- In5GaAs6 [P31m]: DFT-r2SCAN compression modulus 60 GPa
- Cu1 Ir1 [No. 187]: DFT-PBE compression modulus 235 GPa
- ordered In₀.₅Ga₀.₅P₀.₅Sb₀.₅ [No. 25]: DFT-PBEsol compression modulus 58 GPa
- Au [Fm-3m]: DFT-r2SCAN compression modulus 156 GPa; vs experiment: bulk modulus = 166 GPa (298 K)
- Zr6CB5 [C2/m]: SevenNet-l3i5 (machine-learned potential) compression modulus 184 GPa
- Mg6 S1 Se5 [No. 146]: DFT-PBEsol compression modulus 49 GPa
- Cd1 S3 Zn2 [No. 156]: DFT (LDA) compression modulus 78 GPa
- half-Heusler TiNiSn: DFT-PBEsol compression modulus 140 GPa; vs experiment: bulk modulus = 124.9 GPa
- Al1 As2 In2 Sb1 [No. 156]: SevenNet-0 (machine-learned potential) compression modulus 46 GPa
- Al2 Ca1 O6 Zr1 [No. 123]: DFT-PBE compression modulus 197 GPa
- SiGe [I-4m2]: GFN1-xTB (tight binding) compression modulus 79 GPa
- Mg2 Pb1 S1 Se2 [No. 164]: DFT-PBE compression modulus 58 GPa